DFT results

[PBE] Li2Al2SiGe3O12 [P1], uniaxial strain ε = +1.6% along [100]: calculated E_g^dir = 3.655 eV
[MACE-MPA-0 (machine-learned potential)] CaPbPt3O8 [R3m] (remark: without LO-TO splitting): highest phonon wavenumber at q = 0 (without LO–TO splitting) = 528 cm⁻¹
[PBE] TaNb2WC2 [P3m1], P3m1 configuration, 20% heteroatomic pairs: lattice constant a = 3.116 Å, lattice parameter c = 9.753 Å, crystallographic density D_x = 11.64 g/cc, average nearest-neighbor distance = 2.171 Å
[PBE] CsRbMnCl4 [I4mm], ferromagnetic (101) planes stacked antiferromagnetically: highest spin magnetic moment among all atomic sites = 4.428 μB, E − E_FM (FM-initialized reference) = -35.95 meV per Mn atom
[PBE] Ga3Al2N5 [I-4m2], uniaxial strain ε = +1% along [100]: cell volume per atom = 11.4 Å3/atom
[revPBE+D3(BJ)] Mg3SSe2 [I-4m2]: formation energy per atom = -1.32 eV per atom
[PBE] Cs3CoBr5 [I4/mcm], ε_biax = +1% in the (001) plane: lattice constant a = 9.992 Å, lattice parameter c = 15.14 Å, crystallographic density D_x = 3.766 g/cc, average nearest-neighbor distance = 2.982 Å, shortest Co nearest-neighbour distance = 2.400 Å, maximum first-shell bond length around cobalt = 2.400 Å; vs measured: unstrained Cs3CoBr5 (I4/mcm): a = 9.46, c = 15.04 Å (single crystal, 4.2 K, single-crystal neutron diffraction)
[PBEsol] CdGa2O4 [R3m]: cell volume per atom = 11.9 Å3/atom
[r²SCAN] Sb4AlP2As3 [I-4m2], in the In4AlP2As3 lattice: electronic DOS in a window of about ±0.2 eV centered on the Fermi energy = 0.421 states/eV per atom
[PBE] W2SSe3, sheet, +2% uniaxial strain in its plane, at right angles to a shortest lattice vector (remark: doubtful): electron affinity (EA) = 3.61 eV
[PBEsol] InTe, sheet, +0.5% equibiaxial in-plane strain: E_vac − E_VBM = 5.46 eV
[SevenNet-l3i5 (machine-learned potential)] HfSi5Ge6 [Cm] (remark: without LO-TO splitting): highest phonon wavenumber at q = 0 (without LO–TO splitting) = 397 cm⁻¹
[MACE-MPA-0 (machine-learned potential)] BaCo2SbAsO8 [R3]: elastic stiffness c44 = 23.89 GPa, ν (Hill average) = 0.291, speed of sound (longitudinal, polycrystalline) = 4.318 km s⁻¹, polycrystalline transverse sound velocity = 2.345 km s⁻¹, Debye temperature from elastic constants = 316.6 K
[SCAN] α-Ca: electronic DOS in a window of about ±0.2 eV centered on the Fermi energy = 1.198 states/eV per atom, average band velocity magnitude at E_F = 4.359 10⁵ m/s, Drude plasma energy ħω_p averaged over directions = 4.465 eV, orientationally averaged ρλ figure of merit = 12.94 10⁻¹⁶ Ω m²
[PBE] FeMo [Pm-3m]: density of states at the Fermi energy = 0.886 states/eV per atom, average band velocity magnitude at E_F = 3.915 10⁵ m/s, spin polarization near the Fermi level = 48.83 %, G_H = 64.95 GPa, E_VRH = 177.2 GPa, elastic stiffness c11 = 261.6 GPa
[PBEsol] BaCaCr2O6 [P4/mmm], ferromagnetic (001) planes stacked antiferromagnetically: magnetic moment = 0.00 μB/atom
[PBEsol] Pb2ZrGeN4 [Cm], at 15 GPa: hole conductivity effective mass (directional harmonic mean) = 0.617 m0
[PET-OMat-S (machine-learned potential)] Cu3NbS2Te2 [Cmm2] (remark: without LO-TO splitting): highest phonon wavenumber at q = 0 (without LO–TO splitting) = 375 cm⁻¹
[r2SCAN+rVV10] In3GaSe3S [P3m1]: calculated energy gap = 0.91 eV
[LDA] Ga6TeSe2S3, sheet (remark: doubtful): electron affinity (EA) = 4.51 eV
[r²SCAN] Sc2HfO5 [Cmc2_1] (remark: doubtful): hole conductivity effective mass (directional harmonic mean) = 1.248 m0
[PET-MAD-S 1.6 (machine-learned potential)] Zr2CSi [Pmm2]: lowest zone-center optical phonon frequency (negative if imaginary) = -48.15 cm⁻¹
[PET-OMat-S (machine-learned potential)] ScNbO4 [Pmn2_1], uniaxial strain ε = -3% along [001]: ΔE vs. the undeformed cell = 7.050 meV atom⁻¹, uniaxial normal stress (compression negative) = -6.235 GPa
[r²SCAN] Pb3ZrSn2O9 [Pmm2], ε_biax = +1% in the (001) plane (remark: doubtful): hole conductivity effective mass (directional harmonic mean) = 1.714 m0